| Compound | Space group | System | Method | Remark | Result | expt. |
|---|---|---|---|---|---|---|
| CaPtAs | P-6m2 | neutral Ca monovacancy (V_Ca) (site 2 of 2), 36-atom simulation cell | hybrid DFT (HSE06) | doubtful | density of states within about 0.4 eV of the Fermi energy 0.372 states/eV per atom | - |
| ZrVMn4 | F-43m | - | DFT (r2SCAN) | doubtful | density of states within about 0.4 eV of the Fermi energy 0.810 states/eV per atom; DOS spin polarization near E_F 25.54 %; highest spin moment of any atom 1.927 Bohr magnetons | - |
| LuCuSi | P6_3/mmc | La dopant on a Lu site (La_Lu), 1 of 8 replaced | SOGGA | - | density of states within about 0.4 eV of the Fermi energy 0.418 states/eV per atom | - |
| Sr2Au4AgZn3 | C222 | - | DFT-LDA | - | density of states within about 0.4 eV of the Fermi energy 0.366 states/eV per atom | - |
| Li2ScMnSe4 | P2/m | As dopant on a Se site (As_Se) (next to 3 Li, 2 Mn and 1 Sc), 1 of 16 replaced | DFT (PBEsol) | - | density of states within about 0.4 eV of the Fermi energy 0.226 states/eV per atom; DOS spin polarization near E_F 68.15 %; net μ_spin per cell 15 Bohr magnetons; highest spin moment of any atom 3.841 Bohr magnetons | - |
| Li2RhGa | F-43m | - | DFT (PBEsol) | - | density of states within about 0.4 eV of the Fermi energy 0.318 states/eV per atom | - |
| ordered Sn0.125Ge0.8125Si0.0625 | Cm | neutral native Sn interstitial (Sn_i), 32-atom simulation cell | HSEsol | doubtful: a label or description may not fit the structure that was computed | density of states within about 0.4 eV of the Fermi energy 0.062 states/eV per atom | - |
| SrGa6 | P4/mmm | - | r²SCAN+SOC | - | density of states within about 0.4 eV of the Fermi energy 0.278 states/eV per atom | - |
| Ba6RhPd | C2/m | neutral Ba monovacancy (V_Ba) (site 1 of 2), 32-atom simulation cell | DFT (r2SCAN) | - | density of states within about 0.4 eV of the Fermi energy 0.778 states/eV per atom | - |
| Y4Rh3Pt | P4/mmm | - | BEEF-vdW | - | density of states within about 0.4 eV of the Fermi energy 0.506 states/eV per atom | - |
| Ag20FeCu11 | I4mm | - | DFT (r2SCAN) | - | density of states within about 0.4 eV of the Fermi energy 0.328 states/eV per atom; DOS spin polarization near E_F -15.85 %; highest spin moment of any atom 3.151 Bohr magnetons | - |
| TiNb5Mo4Co2 | I4mm | - | DFT (r2SCAN) | - | density of states within about 0.4 eV of the Fermi energy 0.828 states/eV per atom; Ti3Mo2Co–Nb3Mo2Co mixing energy (P4/mmm endmembers as reference) -13.91 meV atom⁻¹ | - |
| (110) Y3AlN surface | Cmcm | film 13.6 angstroms in thickness | DFT (r2SCAN) | - | density of states within about 0.4 eV of the Fermi energy 0.707 states/eV per atom | - |
| CaLa2Bi9 | P4/mmm | neutral Bi monovacancy (V_Bi) (site 1 of 4), 24-atom simulation cell | DFT (r2SCAN) | - | density of states within about 0.4 eV of the Fermi energy 0.577 states/eV per atom | - |
| ordered HfSe1.8Te0.2 | P3m1 | Cl dopant on a Se site (Cl_Se) (site 1 of 9), 1 of 27 replaced | HSE06+D3(BJ) | - | density of states within about 0.4 eV of the Fermi energy 0.181 states/eV per atom | - |
| Y2Ni2Al | Immm | - | BEEF-vdW | - | density of states within about 0.4 eV of the Fermi energy 0.805 states/eV per atom | - |
| NbGeAs | P4/nmm | neutral Nb-on-Ge antisite, 24-atom cell | HSE12s | - | density of states within about 0.4 eV of the Fermi energy 0.261 states/eV per atom | - |
| ScInTe2 | R3m | neutral Te vacancy (site 1 of 2), 28-atom cell | DFT (r2SCAN) | doubtful: the average over energy may be far from the value at the Fermi level itself, and can even change the other way | density of states within about 0.4 eV of the Fermi energy 0.197 states/eV per atom | - |
| Zr2Ni12Si7 | P-3 | - | WC | - | density of states within about 0.4 eV of the Fermi energy 0.535 states/eV per atom | - |
| NiCu2Zn3 | P-3m1 | - | HSE12s | - | density of states within about 0.4 eV of the Fermi energy 0.256 states/eV per atom | - |
| ordered Si0.5Sn0.5 | I-4m2 | Ga dopant on a Sn site (Ga_Sn) (next to 4 Sn), 1 of 25 replaced | DFT-LDA | - | density of states within about 0.4 eV of the Fermi energy 0.123 states/eV per atom | - |
| VNi | P4/nmm | - | DFT-LDA | - | density of states within about 0.4 eV of the Fermi energy 0.956 states/eV per atom | - |
| MgY3O | R-3m | Pb dopant on a Mg site (Pb_Mg), 1 of 7 replaced | DFT-LDA | - | density of states within about 0.4 eV of the Fermi energy 0.631 states/eV per atom | - |
| antiperovskite Co3PdN | - | - | HSEsol | - | density of states within about 0.4 eV of the Fermi energy 0.185 states/eV per atom; DOS spin polarization near E_F -69.06 %; highest spin moment of any atom 1.993 Bohr magnetons | Co3PdN (Pm-3m): ordered moment = 1.2 μB (film, for Co, magnetometry) |